At the MACE-MPA-0 (machine-learned potential) level, Fe5Si3 (Im-3m) shows a volume of 10.6 Å³ per atom. Measurements on Fe5Si3 (P63/mcm) find a volume of 11.58 Å³/atom (diffraction).
According to HSE12, monoclinic Cd3Al2GaAs3Se3 (Cm, No. 8) has a volume of 25.3 Å³ per atom.
According to HSE12s, monoclinic Ti4Zn2AlGa5 (Cm, No. 8) has a volume of 15.4 Å³ per atom.
At the GGA-PBEsol level, Sc4ZrN4 (I4/m) shows a volume of 12.6 Å³ per atom.
According to PET-OMat-S (machine-learned potential), tetragonal Sc6C2Bi3 (I4/mmm, No. 139) has a volume of 22.1 Å³ per atom.
At the MACE-MPA-0 (machine-learned potential) level, inverse Heusler Mn2CoGe (F-43m, No. 216) shows a volume of 11.9 Å³ per atom.
According to GGA-PBEsol, trigonal RbK2Br3 (P-3m1, No. 164) has a volume of 36.6 Å³ per atom.
At the GGA-PBEsol level, monoclinic Pb3Zr2SnO9 (Cm, No. 8) shows a volume of 14.3 Å³ per atom.
At the r²SCAN level, Ba3Bi2S8 (P-3m1) shows a volume of 30.1 Å³ per atom.
At the GGA-PBEsol level, SrGeF (R-3m) shows a volume of 20.5 Å³ per atom.
According to r2SCAN+D3(BJ)-ATM, orthorhombic Bi3InSe6 (Cmc21, No. 36) has a volume of 28.6 Å³ per atom.
At the rev-vdW-DF2 level, Ag4Bi3SbO4S4 (I4mm) shows a volume of 17.6 Å³ per atom.
According to GGA-PBEsol, tetragonal BaCaZn (I4mm, No. 107) has a volume of 34.0 Å³ per atom.
According to PET-OMAD-S (machine-learned potential), tetragonal HfNb2Si2 (P4/mbm, No. 127) has a volume of 16.2 Å³ per atom.
At the SevenNet-l3i5 (machine-learned potential) level, rhombohedral RuNi3GeSi3 (R3, No. 146) shows a volume of 12.4 Å³ per atom.
At the PET-OMat-S (machine-learned potential) level, orthorhombic Hf3Ni2Zn9 (Immm, No. 71) shows a volume of 15.4 Å³ per atom.